r2SCAN+rVV10 predicts that AgCa2SbSe4 [Cmmm] has a crystallographic density D_x of 5.25 g cm⁻³, a formation energy with respect to competing phases of 20 meV atom⁻¹ and an atomisation energy per atom of 3.91 eV/atom.
r2SCAN+rVV10 predicts that MgGaSe2Br [P-3m1] has a magnetic moment per atom of 0.00 μ_B/atom.
r2SCANh gives SrLa2Ga2O7 [I4/mmm] a magnetic moment per atom of 0.00 μ_B/atom.
DFT-PBE predicts that Dy2O2Te [P-3m1] has a cell volume per atom of 19.2 Å^3/atom. Experimentally, Dy2O2Te (I4/mmm) has a volume of 19.09 Å³/atom (diffraction).
DFT-r2SCAN gives Lu3InC [Pm-3m] a heat of formation of -0.71 eV/atom.
r2SCAN+U gives mawbyite (PbFe2(AsO4)2(OH)2) a theoretical electronic band gap of 2.40 eV.
r2SCAN+U+rVV10 predicts that Mn2FeCl6 [P21212] has a crystallographic density D_x of 3.24 g cm⁻³ and a formation energy with respect to competing phases of 12 meV atom⁻¹.
r2SCAN+U+rVV10 predicts that LaAcNi2O5 [P4/mmm] has a maximum local magnetic moment of 1.53 μB, a J_s of 0.00 T and an energy change from FM to the most stable non-FM ordering of -139 meV per magnetic atom.